How well do first-principles methods describe NpCuPO (P4/nmm)?

Volume: expt.: 14.57 Å³/atom (100 K, diffraction) | calculated: MACE-MPA-0 (machine-learned potential) 14.78 Å³/atom; PET-OMat-S (machine-learned potential) 14.53 Å³/atom; SevenNet-0 (machine-learned potential) 14.61 Å³/atom; DFT-PBE 14.61 Å³/atom; DFT (LDA) 13.57 Å³/atom; DFT-PBEsol 13.88 Å³/atom; DFT-r2SCAN 14.83 Å³/atom
Lattice constant c: expt.: 8.189 Å (100 K, diffraction); 8.189 Å (single crystal, 100 K, single-crystal X-ray diffraction) | calculated: DFT-PBEsol 8.058 Å
Lattice constant a: expt.: 3.773 Å (single crystal, 100 K, single-crystal X-ray diffraction) | calculated: DFT-PBEsol 3.718 Å